First-principles data

Ga$_{2}$AlP$_{3}$ (P3m1, No. 156)
functional: DFT-PBEsol
remark: without LO-TO splitting
highest Γ-point phonon frequency: 439 1/cm

Ga$_{5}$Sb$_{4}$Bi (I-4m2, No. 119)
functional: DFT-PBEsol
remark: doubtful: it includes the strain energy of another functional's geometry
E$_{f}$: -0.07 eV atom⁻¹

barium dioxide (I4$_{1}$/amd, No. 141)
functional: DFT-PBEsol
remark: doubtful
average volume per atom: 24.5 Å³ per atom
expt.: BaO2 (I4/mmm): volume 16.52 Å³/atom (diffraction)

Si2CGe (P3m1), +1% biaxial strain in the (0001) plane
functional: DFT-PBE
mean density of states in a window of roughly ±0.4 eV centred on E$_{F}$: 0.213 states/eV per atom

μ-Ta$_{6}$Co$_{7}$
functional: DFT-PBEsol
mean density of states in a window of roughly ±0.4 eV centred on E$_{F}$: 1.117 states/eV per atom

K$_{2}$Fe$_{21}$C$_{6}$ (Fm-3m, No. 225)
functional: DFT-PBE
E$_{f}$: 0.42 eV atom⁻¹

AgBeN (P2$_{1}$/c, No. 14)
functional: PET-MAD-S 1.6 (machine-learned potential)
compression modulus: 104 GPa

Sc$_{3}$Al$_{2}$N$_{5}$ (Immm, No. 71), +1% isotropic strain within the (001) plane
functional: DFT-PBEsol
a: 3.076 angstrom
length of lattice vector b: 4.431 angstrom
cell parameter along the c axis: 15.16 angstrom
density: 4.161 g/cm^3
average distance from each atom to its closest neighbor: 2.128 angstrom
shortest N–X distance (X in the first shell): 2.089 angstrom

tetragonal Sr₂HfNbO₆ (P4/mmm), under uniaxial strain of +0.75% in the [110] direction
functional: DFT (LDA)
average volume per atom: 13.1 Å³ per atom

CaMnBi$_{2}$ (P4/nmm, No. 129)
functional: DFT-r2SCAN
remark: not the ground state
net magnetic moment μ: 1.04 μB per atom

Na$_{2}$CaSe$_{2}$ (Ibam, No. 72)
functional: DFT-PBEsol
remark: doubtful
hole effective mass (harmonic mean over directions): 0.816 m_0

calcium hydride bromide (P4/nmm, No. 129), +2% isotropic strain within the (001) plane
functional: PBE+D3(BJ)
a: 3.901 angstrom
cell parameter along the c axis: 7.441 angstrom
density: 3.549 g/cm^3
average distance from each atom to its closest neighbor: 2.554 angstrom
shortest Ca–X distance (X in the first shell): 2.317 angstrom
distance from Ca to its farthest first-shell neighbor: 2.317 angstrom
expt.: unstrained CaHBr (PbFCl type, P4/nmm): a = 3.85, c = 7.859 Å, density 3.41 g/cm³